Calculated properties

Task: estimate the r2SCAN result for Ta2PtCu3 [R-3m].
Answer: density of states N(E) averaged over approximately E_F ± 0.2 eV 0.968 states/eV per atom

Q: What does HSE06 give for Au4AgIn [C2/m] (+1.6% uniaxial strain along [001])?
A: The volume per atom is 18 Å^3/atom.

Task: estimate the PBEsol result for Li6S2Se [I4/mmm].
Answer: static dielectric constant κ 8

Task: estimate the r2SCAN result for Ga2AlB2N5 [R3m].
Answer: calculated E_g^dir 3.688 eV

Task: estimate the PBEsol result for Ta4RhAu3 [I4/mmm].
Answer: volume per atom 16 Å^3/atom

In experiments on ScCuS2 (P3m1), the band gap is 2.05 eV (powder, diffuse reflection spectroscopy).
Q: What does HSE06 give for ScCuS2 [P3m1]?
A: The calculated bandgap is 2.0 eV.

Q: What does PET-MAD-S 1.6+D3(BJ) (machine-learned potential) give for In6N5P [P31m]?
A: The bulk modulus B is 124 GPa.

Task: estimate the HSE06 result for NaAlVO4 [I-4].
Answer: net magnetic moment μ 0.1 μB per atom

Task: estimate the PBEsol result for Pt2CuAl [P4/mmm].
Answer: e-ph resistivity at 300 K (I ∥ ab) 12.48 μΩ·cm, phonon-limited electrical resistivity ρ_c at 300 K 9.829 μΩ·cm, λ 0.162 and electronic mean free path ℓ at 300 K 19.54 nm

Q: What does PBEsol give for CoAg3C6P6 [P-31m]?
A: The calculated E_g^dir is 1.270 eV.

Q: What does PBEsol give for ZrHfNbN3 [P3m1] (-0.75% biaxial strain in the (0001) plane)?
A: The lowest optical-branch frequency at the BZ center (negative for an imaginary mode) is 125.6 cm⁻¹.

Task: estimate the revTPSS result for CaNiPN [P4/nmm].
Answer: density of states N(E) averaged over approximately E_F ± 0.2 eV 0.392 states/eV per atom

Task: estimate the r2SCAN result for Ga2BAs2Sb [Imm2].
Answer: calculated bandgap 0.9 eV

Task: estimate the HSE03 result for WMo3 [Immm] (on the lattice of TiMo3).
Answer: density of states N(E) averaged over approximately E_F ± 0.2 eV 0.452 states/eV per atom and Fermi-surface average of v_F 7.911 10⁵ m/s

Q: What does HISS give for Ag4CuAu3Sb4 [I-42m]?
A: The density of states N(E) averaged over approximately E_F ± 0.4 eV is 0.245 states/eV per atom.

Task: estimate the r2SCAN result for antiperovskite SnY3C.
Answer: density of states N(E) averaged over approximately E_F ± 0.2 eV 0.436 states/eV per atom, polarization-averaged intraband plasma energy 3.138 eV and directionally averaged resistivity–mean free path product 22.58 10⁻¹⁶ Ω m²

Task: estimate the PBEsol result for TiWN [P31m].
Answer: elastic stiffness constant C33 482.3 GPa, elastic stiffness constant C44 165.7 GPa, isotropic Poisson ratio (VRH) 0.264, polycrystalline longitudinal elastic wave velocity v_l 6.679 km/s, S-wave velocity of the polycrystalline material 3.784 km/s and Debye characteristic temperature from elastic data 549.5 K

Q: What does r2SCAN give for ScAlN2 [P3m1] (-2.25% uniaxial strain along [11-20]) (remark: without LO-TO splitting)?
A: The highest phonon wavenumber at q = 0 (without LO–TO splitting) is 698 cm⁻¹.

Task: estimate the r2SCAN+SOC result for Mg2ZrCu [I4/mmm].
Answer: volume per atom 19 Å^3/atom

When unstrained NiFe (tetrataenite, P4/mmm) is measured, a = 2.533, c = 3.582 Å (X-ray diffraction) and the density is 8.275 g/cm³ (calculated from cell).
Q: What does r2SCAN give for tetrataenite (NiFe) (-3% uniaxial strain along [100])?
A: The lattice constant c is 3.585 Å, the D_calc is 8.645 g/cc, the ⟨d_NN⟩ is 2.441 Å, the min. Fe–1NN distance is 2.441 Å and the maximum first-shell Fe–neighbour separation r_max is 2.514 Å.

Q: What does PBEsol give for Au3PS4 [I-42m]?
A: The lowest optical-branch frequency at the BZ center (negative for an imaginary mode) is -35.39 cm⁻¹.

Task: estimate the MACE-MPA-0 (machine-learned potential) result for HfZrPt2Ga4 [Amm2] (at 12 GPa).
Answer: lowest optical-branch frequency at the BZ center (negative for an imaginary mode) 80.43 cm⁻¹

Q: What does vdW-DF2 give for Ta4AlSi [I422]?
A: The heat of formation is -0.3 eV/atom.

Task: estimate the r2SCAN result for Heusler Co2MnGa [Fm-3m].
Answer: volume per atom 11 Å^3/atom